NiCo2Ti in #123 by optB88-vdW → net magnetic moment 0.36 μB/atom
Nb2CoMn2O8 in #15 by r²SCAN → net magnetic moment 0.00 μB/atom
TaTiO4 in #115 by LAK → net magnetic moment 0.17 μB/atom
RuVP6 in #2 by PBE → net magnetic moment 0.20 μB/atom
rutile molybdenum dioxide by r²SCAN → net magnetic moment 0.67 μB/atom
CuAl2-type iron distannide, antiferromagnetic order between adjacent (100) planes by PBEsol → net magnetic moment 0.00 μB/atom
NiPbCl4 in #12, (100) in-plane biaxial strain of -3% by PBE → net magnetic moment 0.33 μB/atom
Ba2Co3O5 in Immm by r²SCAN → net magnetic moment 0.00 μB/atom
Ni2PtVSi4 in #6 by revTPSS → net magnetic moment 0.11 μB/atom
NiCo3Fe4 in #229 by r²SCAN+rVV10 → net magnetic moment 2.29 μB/atom
InGaFe6 in #123, P = 10 GPa by PBE → net magnetic moment 1.71 μB/atom
NiCoFe in #44 by PBEsol → net magnetic moment 1.58 μB/atom; vs experimental value: Fe0.333Co0.333Ni0.333 (alloy, Fm-3m): saturation moment per atom 1.702 μB (5 K, SQUID magnetometry)
CeAgCuGe2 in I-4m2, -1% biaxial strain in the (001) plane by PBE → net magnetic moment 0.14 μB/atom
CoFe in P-6m2, -1.5% biaxial strain in the (0001) plane, other dimensions held by WC → net magnetic moment 1.80 μB/atom; vs experimental value: unstrained CoFe (CsCl type (B2), Pm-3m): saturation moment per atom 2.35 μB (atomically ordered)
Pb2FeSbO6 in #123, P = 4 GPa by PBE → net magnetic moment 0.47 μB/atom
TaHf2VO8 in #10 by PBE → net magnetic moment 0.16 μB/atom